{"formula": "SmCoC2", "sg": "Cc", "xc": "r²SCAN", "bulk modulus [GPa]": 177}
{"formula": "TaPd6Au", "sg": "P4/mmm", "xc": "r²SCAN", "bulk modulus [GPa]": 192}
{"formula": "LaCu2In2", "sg": "I4/mmm", "xc": "r²SCAN", "bulk modulus [GPa]": 80}
{"formula": "Ba3GeO5", "sg": "P-43m", "xc": "r²SCAN", "bulk modulus [GPa]": 77}
{"formula": "ScMn2Al5", "sg": "I4/mmm", "xc": "r²SCAN", "bulk modulus [GPa]": 85}
{"formula": "Hf2AlC MAX phase", "sg": "P6_3/mmc", "xc": "r²SCAN", "bulk modulus [GPa]": 145}
{"formula": "CrRuRh2", "sg": "Pmm2", "xc": "r²SCAN", "bulk modulus [GPa]": 248}
{"formula": "Nd3Ru4Ge13", "sg": "Pm-3n", "xc": "r²SCAN", "bulk modulus [GPa]": 117}
{"formula": "Y5SnS5", "sg": "C2/m", "xc": "r²SCAN+rVV10", "bulk modulus [GPa]": 70}
{"formula": "MgCu8In3", "sg": "P3m1", "xc": "r²SCAN", "bulk modulus [GPa]": 116}
{"formula": "Be3Mn4Ge3O12Se", "sg": "P-43n", "xc": "r²SCAN+U", "bulk modulus [GPa]": 111}
{"formula": "Ca2Mg3Ag", "sg": "P6_3/mmc", "xc": "r²SCAN", "bulk modulus [GPa]": 36}
{"formula": "BaCaZn10", "sg": "Pmmm", "xc": "r²SCAN", "bulk modulus [GPa]": 63}
{"formula": "lead sulphide (PbS)", "sg": "P6_3/mmc", "xc": "r²SCAN+rVV10", "bulk modulus [GPa]": 59, "experiment": "PbS (galena, Fm-3m): bulk modulus = 59.3 GPa"}
{"formula": "manganese(II) telluride (MnTe)", "sg": "F-43m", "xc": "r²SCAN+rVV10", "bulk modulus [GPa]": 42, "experiment": "MnTe (F-43m): bulk modulus = 37 GPa (film, from Brillouin-scattering elastic constants)"}
{"formula": "Ca4As2S", "sg": "I-42d", "xc": "r²SCAN", "bulk modulus [GPa]": 47}